ordered AlSb0.5As0.5 (No. 160) was studied in DFT (PBE), where its atomic volume equals 26.7 Å3/atom.
ordered In0.75Ga0.25Sb (No. 215) was studied in PET-OMAD-S (machine-learned potential), where its atomic volume equals 33.0 Å3/atom.
MnSb2F12 (No. 2) was studied in r2SCAN+rVV10, where its atomic volume equals 13.3 Å3/atom. As measured, MnSb2F12 (P-1) has a volume of 14.37 Å³/atom (diffraction).
Within DFT (PBE), zincblende AlP is found to have an atomic volume of 20.9 Å3/atom.